Calculated properties

GW (G0W0@HSE06) run on Ag1 Al1 In1 Li1 S4 (I-4, No. 82) finished: calculated energy gap = 3.57 eV
HSE06 hybrid DFT run on Al1 Cd2 In3 Se8 (R-3m, No. 166) finished: calculated energy gap = 1.31 eV
DFT (PBEsol) run on silver pyrosilicate (P2/c, No. 13) finished: calculated energy gap = 0.20 eV
r2SCAN meta-GGA run on Ge1 Sn4 Te5 (I4/mmm, No. 139), +3% strain applied along the [001] axis finished: calculated energy gap = 0.20 eV
DD-RSH-CAM run on In2SnI4 (C2/m) finished: calculated energy gap = 2.12 eV
PBE0@PBE run on As1 In2 P1 (Pmc2_1, No. 26) finished: calculated energy gap = 1.39 eV
DFT-LDA run on γ-glycine (C2H5NO2) (P3_1, No. 144), under an applied pressure of 2 GPa finished: calculated energy gap = 5.00 eV; vs measured: C2H5NO2 (P31) at ambient pressure: optical gap 4.86 eV (UV-vis transmission)
MS0 run on Ag1 Bi1 Cs1 Rb1 (P2_1/m, No. 11) finished: calculated energy gap = 1.08 eV
MS-PBEl run on Bi3 In1 Se2 Te4 (Imm2, No. 44) finished: calculated energy gap = 0.00 eV
HSE06 hybrid DFT run on Pb2 Sn1 Te4 Zn1 (P2/m, No. 10) finished: calculated energy gap = 0.00 eV
HSE06 hybrid DFT run on Ag1 F1 La1 Sb1 (P4/nmm, No. 129), -3% strain applied along the [001] axis finished: calculated energy gap = 0.21 eV
DFT (PBEsol) run on Bi2 Fe1 O6 Ru1 (P4/mmm, No. 123), under an applied pressure of 10 GPa finished: calculated energy gap = 0.00 eV
revTPSS run on C2 Hf3 Zr1 (Pm, No. 6), +2% strain applied along the [010] axis finished: calculated energy gap = 0.00 eV
HSE06 hybrid DFT run on ScPb2TaO6 (P4/mmm), at 4 GPa finished: calculated energy gap = 3.12 eV
rev-vdW-DF2 run on Nb4 S7 Te1 (P3m1, No. 156) finished: calculated energy gap = 0.00 eV
DFT (PBEsol) run on In1 La2 Ni2 (P4/mbm, No. 127), +3.6% (100) biaxial strain, out-of-plane dimension fixed finished: calculated energy gap = 0.00 eV; vs measured: unstrained In1 La2 Ni2 (tetragonal Mo2FeB2 type, P4/mbm): band gap 0 eV (metallic, no gap)
HSE06 hybrid DFT run on Bi1 Ca1 Pd6 (Cmmm, No. 65), Cmmm site ordering finished: calculated energy gap = 0.00 eV
DFT-LDA run on Al3 La1 Pd2 Rh1 Y2 (Amm2, No. 38), cell parameters taken from LaY2RhPd2Sn3 finished: calculated energy gap = 0.00 eV
HSE06 hybrid DFT run on rhombohedral LAO, +2% (10-10) biaxial strain finished: calculated energy gap = 5.33 eV; vs measured: unstrained LaAlO3 (R-3c): band gap 5.6 eV (single crystal, optical measurement)
GW (G0W0@PBE) run on ZnSe (P63mc), on the lattice of ZnS finished: calculated energy gap = 2.97 eV; vs measured: unstrained ZnSe (F-43m): band gap 2.82 eV
r2SCAN meta-GGA run on Ag1 H1 Se1 Zn1 (R-3m, No. 166) finished: calculated energy gap = 1.55 eV
DFT-LDA run on MgMnRu4Ga2 (P4/mmm), at 7.5 GPa finished: calculated energy gap = 0.00 eV
DFT-LDA run on FeCo5Zn2 (I4/mmm) finished: calculated energy gap = 0.00 eV
MVS run on hafnia (Pmn2_1, No. 31), [100]–[010] shear strain: +2.25% finished: calculated energy gap = 4.57 eV; vs measured: unstrained HfO2 (phase not stated): band gap 5.6 eV